First-principles data

[r2SCAN+U] Ba2 La1 Mo1 O6 (space group P21/c, #14): hydrostatic pressure coefficient of the energy gap = -7.7 meV/GPa, calculated dE_g/d ln V = 0.98 eV, calculated logarithmic volume derivative of the minimum direct bandgap = 0.95 eV, volume scaling exponent of the magnetic moment = 0.45, K = 127 GPa
[r2SCAN+U] Cr1 Fe1 O5 Y1 (space group P21/c, #14): hydrostatic pressure coefficient of the energy gap = -11.9 meV/GPa, calculated dE_g/d ln V = 2.08 eV, calculated logarithmic volume derivative of the minimum direct bandgap = 0.80 eV, volume scaling exponent of the magnetic moment = 0.19, K = 174 GPa
[DFT (r2SCAN)] BaCaGaF7 (space group P2/c): hydrostatic pressure coefficient of the energy gap = 61.7 meV/GPa, calculated dE_g/d ln V = -4.07 eV, calculated logarithmic volume derivative of the minimum direct bandgap = -4.07 eV, K = 66.0 GPa
[DFT (r2SCAN)] Ba2 Mg1 O6 Te1 (space group Fm-3m, #225): hydrostatic pressure coefficient of the energy gap = 58.6 meV/GPa, calculated dE_g/d ln V = -7.38 eV, calculated logarithmic volume derivative of the minimum direct bandgap = -7.38 eV, K = 126 GPa
[DFT (r2SCAN)] double perovskite Sr2YbSbO6: hydrostatic pressure coefficient of the energy gap = 8.1 meV/GPa, calculated dE_g/d ln V = -1.21 eV, calculated logarithmic volume derivative of the minimum direct bandgap = -1.17 eV, volume scaling exponent of the magnetic moment = 0.02, K = 149 GPa
[r2SCAN+rVV10] O6 Pb1 V2 (space group C2/m, #12): hydrostatic pressure coefficient of the energy gap = -17.8 meV/GPa, calculated dE_g/d ln V = 0.64 eV, calculated logarithmic volume derivative of the minimum direct bandgap = 0.55 eV, K = 36.0 GPa [experimental value: O6 Pb1 V2 (Pnma): bulk modulus 86.1 GPa (synchrotron powder X-ray diffraction under pressure in neon)]
[r2SCAN+rVV10] Au1 Ba1 Bi1 Ca1 (space group F-43m, #216): hydrostatic pressure coefficient of the energy gap = -29.2 meV/GPa, calculated dE_g/d ln V = 1.18 eV, calculated logarithmic volume derivative of the minimum direct bandgap = 0.87 eV, K = 40.3 GPa
[DFT (r2SCAN)] atacamite Cu2(OH)3Cl: hydrostatic pressure coefficient of the energy gap = 6.1 meV/GPa, calculated dE_g/d ln V = -0.44 eV, calculated logarithmic volume derivative of the minimum direct bandgap = -0.24 eV, volume scaling exponent of the magnetic moment = -0.03, K = 71.7 GPa
[DFT (r2SCAN)] Ca1 N4 Sc2 Si1 (space group Cmcm, #63): hydrostatic pressure coefficient of the energy gap = -3.4 meV/GPa, calculated dE_g/d ln V = 0.60 eV, calculated logarithmic volume derivative of the minimum direct bandgap = 0.73 eV, K = 174 GPa
[DFT (r2SCAN)] Ga2 Mn1 Se4 (space group I-42m, #121): hydrostatic pressure coefficient of the energy gap = 44.4 meV/GPa, calculated dE_g/d ln V = -1.80 eV, calculated logarithmic volume derivative of the minimum direct bandgap = -1.60 eV, volume scaling exponent of the magnetic moment = 0.06, K = 40.7 GPa [experimental value: Ga2 Mn1 Se4 (low-pressure tetragonal phase, I-4): bulk modulus 44 GPa (high-pressure X-ray diffraction)]
[DFT (r2SCAN)] Cu2 Mg1 O4 (space group Cmcm, #63): hydrostatic pressure coefficient of the energy gap = -3.1 meV/GPa, calculated dE_g/d ln V = 0.59 eV, calculated logarithmic volume derivative of the minimum direct bandgap = -0.12 eV, volume scaling exponent of the magnetic moment = 0.41, K = 186 GPa
[r2SCAN+rVV10] C7H5NdO7S (space group P-1, #2) (remark: 4f levels left out): hydrostatic pressure coefficient of the energy gap = -9.4 meV/GPa, calculated dE_g/d ln V = 0.35 eV, calculated logarithmic volume derivative of the minimum direct bandgap = 0.03 eV, K = 37.6 GPa
[r2SCAN+rVV10] H1 Li1 O1 (space group P4/nmm, #129): hydrostatic pressure coefficient of the energy gap = 158 meV/GPa, calculated dE_g/d ln V = -3.41 eV, calculated logarithmic volume derivative of the minimum direct bandgap = -3.41 eV, K = 21.6 GPa [experimental value: bulk modulus 11.4 GPa (neutron powder diffraction)]
[r2SCAN+rVV10] rock-salt NaI: hydrostatic pressure coefficient of the energy gap = 174 meV/GPa, calculated dE_g/d ln V = -3.29 eV, calculated logarithmic volume derivative of the minimum direct bandgap = -3.29 eV, K = 18.9 GPa [experimental value: pressure slope of the gap 143 meV/GPa (NaCl structure, from exciton energy shift), bulk modulus 15.1 GPa (NaCl structure, 298 K, adiabatic)]
[r2SCAN+rVV10] K2MgCdSb2 (space group P-4m2): hydrostatic pressure coefficient of the energy gap = 45.4 meV/GPa, calculated dE_g/d ln V = -1.22 eV, calculated logarithmic volume derivative of the minimum direct bandgap = -1.33 eV, K = 26.9 GPa
[r2SCAN+U] Cr1 O6 Se2 (space group P21/c, #14): hydrostatic pressure coefficient of the energy gap = 18.5 meV/GPa, calculated dE_g/d ln V = -0.58 eV, calculated logarithmic volume derivative of the minimum direct bandgap = -0.50 eV, volume scaling exponent of the magnetic moment = 0.14, K = 31.5 GPa
[DFT (r2SCAN)] N6 Si2 Sr5 (space group C2/m, #12): hydrostatic pressure coefficient of the energy gap = 62.6 meV/GPa, calculated dE_g/d ln V = -5.25 eV, K = 83.9 GPa
[DFT (r2SCAN)] ordered MgGe0.5Si0.5N2 (space group Pmn21, #31): hydrostatic pressure coefficient of the energy gap = 40.4 meV/GPa, calculated dE_g/d ln V = -7.03 eV, calculated logarithmic volume derivative of the minimum direct bandgap = -7.03 eV, K = 174 GPa
[r2SCAN+U] Cr1 La2 Mn1 O6 (space group P-1, #2): hydrostatic pressure coefficient of the energy gap = -16.9 meV/GPa, calculated dE_g/d ln V = 2.79 eV, calculated logarithmic volume derivative of the minimum direct bandgap = 2.33 eV, volume scaling exponent of the magnetic moment = 0.27, K = 165 GPa
[DFT (r2SCAN)] Al2 Ca1 O7 Sb2 (space group R32, #155): hydrostatic pressure coefficient of the energy gap = -41.8 meV/GPa, calculated dE_g/d ln V = 2.80 eV, calculated logarithmic volume derivative of the minimum direct bandgap = 1.47 eV, K = 66.9 GPa
[DFT (r2SCAN)] double perovskite NaPr2IrO6 (remark: 4f levels left out; 4f moments left out): hydrostatic pressure coefficient of the energy gap = -3.7 meV/GPa, calculated dE_g/d ln V = 0.46 eV, calculated logarithmic volume derivative of the minimum direct bandgap = 0.46 eV, volume scaling exponent of the magnetic moment = 0.17, K = 123 GPa
[DFT (r2SCAN)] Al1 F6 Li1 Yb1 (space group P-31c, #163): hydrostatic pressure coefficient of the energy gap = 14.8 meV/GPa, calculated dE_g/d ln V = -1.10 eV, calculated logarithmic volume derivative of the minimum direct bandgap = -1.14 eV, K = 74.2 GPa
[DFT (r2SCAN)] C4 Cs1 K1 N4 Ni1 (space group C2/c, #15): hydrostatic pressure coefficient of the energy gap = -7.6 meV/GPa, calculated dE_g/d ln V = 0.11 eV, calculated logarithmic volume derivative of the minimum direct bandgap = -0.55 eV, K = 14.8 GPa
[r2SCAN+U] Ba2 F6 O1 V1 (space group Cc, #9): hydrostatic pressure coefficient of the energy gap = -21.4 meV/GPa, calculated dE_g/d ln V = 1.33 eV, calculated logarithmic volume derivative of the minimum direct bandgap = 1.28 eV, volume scaling exponent of the magnetic moment = 0.15, K = 62.4 GPa